Calculated properties

We ran r2SCAN on CsNa2AuO2 in Pnnm and found that its electric field gradient Vzz at Cs is -10.1 ×10²¹ V/m², its ηQ(Cs) is 0.70, its abs(CQ) for Cs is 0.834 MHz, its Cs NQR frequency ν_NQR (highest line) is 0.169 MHz, its electric field gradient Vzz at Na is 2.86 ×10²¹ V/m² and its ηQ(Na) is 0.24. We ran r2SCAN on Rb2La2IrO7 in R-3c and found that its shortest Ir–O bond length is 1.93 Å, its shortest La–O bond length is 2.31 Å and its shortest Rb–O bond length is 2.79 Å. When Mn3V2O8 in Cmce is calculated with r²SCAN+U, the bulk/shear modulus ratio is 2.24, the speed of sound (longitudinal) is 6.52 km/s, the transverse acoustic velocity is 3.45 km/s, the mean acoustic wave velocity is 3.86 km/s, the Debye characteristic temperature is 503 K and the lower limit of lattice thermal conductivity is 1.4 W/(m·K). When TlBiGeS4 in P21/c is calculated with r²SCAN+rVV10, the energy above hull (E_hull) is 0.0 meV atom⁻¹, the cohesive energy per atom is 3.52 eV per atom, the ρ is 5.72 g/cm³ and the formation energy E_f calculated with spin–orbit coupling (SOC) is -0.409 eV per atom. When PdPb2 in I4/mcm is calculated with r2SCAN, the DOS at EF with SOC is 0.51 per eV per atom. We ran r2SCAN on Pd2Pt3Al3 in Immm and found that its color coordinate L* is 81, its a* is 1, its CIELAB b* is 8 and its CIELAB chroma is 8. We ran r²SCAN+rVV10 on C6H5BKN3 in P-1 and found that its cell volume per atom is 13 Å3/atom. Experimentally, it has a volume of 13.75 Å³/atom (100 K, diffraction). We ran r²SCAN+rVV10 on BaCu2SiTe4 in I222 and found that its cell volume per atom is 31 Å3/atom.